DFT results

| crystal | symmetry | case | functional | result | experiment |
|---|---|---|---|---|---|
| MnSb2O6 | P-31m | (11-20) surface, 10.4 Å film | r2SCAN meta-GGA | theoretical band gap 0.4 eV | MnSb2O6 (P321): band gap = 1.78 eV (nanostructure, photoacoustic spectroscopy) |
| ordered LaCuAs₀.₅P₀.₅ | C2/m | - | r2SCAN meta-GGA | mean distance from P to its 3 nearest neighbours 2.308 Å; mean distance from As to its 3 nearest neighbours 2.412 Å | - |
| TiN₃Cl₃ | P1̄ | O_Cl (site 3 of 3), doped with 16.7% oxygen | r2SCAN+D3(BJ) | net spin moment of the cell 1 μB; largest spin moment on one atom 0.241 μB | - |
| CoPd | P6̄m2 | Ni_Pd (site 1 of 2), doped with 25% nickel | DFT-LDA | density of states within about 0.4 eV of the Fermi level 1.151 states/eV per atom; spin polarisation near the Fermi level -55.45 %; net spin moment of the cell 8.389 μB; largest spin moment on one atom 1.808 μB | - |
| Ti₂VFe | P4/mmm | Ta_V, 1 of 8 replaced | OFR2 | density of states within about 0.4 eV of the Fermi level 0.997 states/eV per atom | - |
| D022 VAl₃ | I4/mmm | - | r2SCAN+D3(BJ)-ATM | density of states within about 0.4 eV of the Fermi level 0.246 states/eV per atom | - |
| chalcopyrite CuInSe₂ | - | Ca_In, 1 of 8 replaced | r2SCAN meta-GGA | lattice constant a 5.801 Å; lattice constant c 11.82 Å; mean distance from the doped site to its 4 nearest neighbours 2.784 Å; change in volume per atom 1.073 % | - |
| V₅Se₄ | I4/m | Co_V (12-fold site), 1 of 15 replaced | HSE06 hybrid DFT | substitution energy 2.3 eV | - |